[a Pourbaix diagram (r2SCAN, with tabulated energies of ions and oxides)] triclinic Mn3TaO8 (P1, No. 1), pH: 7: driving force to decompose in water at pH 7 and 1.23 V = 0.05 eV per atom, share of its atoms other than O and H that dissolve or leave as gas at pH 7 and 1.23 V = 0.00 %, volume of the solids with oxygen that it turns into at pH 7 and 1.23 V, over its own = 1.0
[a Pourbaix diagram (r2SCAN, with tabulated energies of ions and oxides)] tetragonal Lu2W3O12 (P-42_1m, No. 113), pH: 7: driving force to decompose in water at pH 7 and 1.23 V = 0.06 eV per atom, share of its atoms other than O and H that dissolve or leave as gas at pH 7 and 1.23 V = 100 %, volume of the solids with oxygen that it turns into at pH 7 and 1.23 V, over its own = 0.0
[a Pourbaix diagram (r2SCAN, with tabulated energies of ions and oxides)] MgZr2N3 (C2/c), pH: 7: driving force to decompose in water at pH 7 and 1.23 V = 3.58 eV per atom, share of its atoms other than O and H that dissolve or leave as gas at pH 7 and 1.23 V = 67 %, volume of the solids with oxygen that it turns into at pH 7 and 1.23 V, over its own = 1.0
[a Pourbaix diagram (r2SCAN, with tabulated energies of ions and oxides)] monoclinic Ca3Fe2O7 (P2_1, No. 4), pH: 7: driving force to decompose in water at pH 7 and 1.23 V = 0.25 eV per atom, share of its atoms other than O and H that dissolve or leave as gas at pH 7 and 1.23 V = 60 %, volume of the solids with oxygen that it turns into at pH 7 and 1.23 V, over its own = 0.4
[a Pourbaix diagram (r2SCAN, with tabulated energies of ions and oxides)] tetragonal SiO2 (I-42d, No. 122), pH: 7: driving force to decompose in water at pH 7 and 1.23 V = 0.05 eV per atom, share of its atoms other than O and H that dissolve or leave as gas at pH 7 and 1.23 V = 100 %, volume of the solids with oxygen that it turns into at pH 7 and 1.23 V, over its own = 0.0
[a Pourbaix diagram (r2SCAN, with tabulated energies of ions and oxides)] monoclinic TlGa3Al4I16 (P2, No. 3), pH: 7: driving force to decompose in water at pH 7 and 1.23 V = 1.97 eV per atom, share of its atoms other than O and H that dissolve or leave as gas at pH 7 and 1.23 V = 67 %, volume of the solids with oxygen that it turns into at pH 7 and 1.23 V, over its own = 0.3
[a Pourbaix diagram (r2SCAN+U, with tabulated energies of ions and oxides)] monoclinic CoTaRe2O5 (Pm, No. 6), pH: 7: driving force to decompose in water at pH 7 and 1.23 V = 1.69 eV per atom, share of its atoms other than O and H that dissolve or leave as gas at pH 7 and 1.23 V = 50 %, volume of the solids with oxygen that it turns into at pH 7 and 1.23 V, over its own = 0.7
[a Pourbaix diagram (r2SCAN, with tabulated energies of ions and oxides)] Al20Si4P15 (Pmma), pH: 7: driving force to decompose in water at pH 7 and 1.23 V = 8.07 eV per atom, share of its atoms other than O and H that dissolve or leave as gas at pH 7 and 1.23 V = 23 %, volume of the solids with oxygen that it turns into at pH 7 and 1.23 V, over its own = 1.5
[a Pourbaix diagram (r2SCAN, with tabulated energies of ions and oxides)] tetragonal HfNb12O29 (I-4m2, No. 119), pH: 7: driving force to decompose in water at pH 7 and 1.23 V = 0.27 eV per atom, share of its atoms other than O and H that dissolve or leave as gas at pH 7 and 1.23 V = 0.00 %, volume of the solids with oxygen that it turns into at pH 7 and 1.23 V, over its own = 1.0
[a Pourbaix diagram (r2SCAN+rVV10, with tabulated energies of ions and oxides)] monoclinic (BF3)3(OF2)2 (C2, No. 5), pH: 7: driving force to decompose in water at pH 7 and 1.23 V = 1.13 eV per atom, share of its atoms other than O and H that dissolve or leave as gas at pH 7 and 1.23 V = 100 %, volume of the solids with oxygen that it turns into at pH 7 and 1.23 V, over its own = 0.0
[a Pourbaix diagram (r2SCAN, with tabulated energies of ions and oxides)] tetragonal Sr2Nd4Y2Bi4O6Te (I4mm, No. 107), pH: 7: driving force to decompose in water at pH 7 and 1.23 V = 2.21 eV per atom, share of its atoms other than O and H that dissolve or leave as gas at pH 7 and 1.23 V = 62 %, volume of the solids with oxygen that it turns into at pH 7 and 1.23 V, over its own = 0.4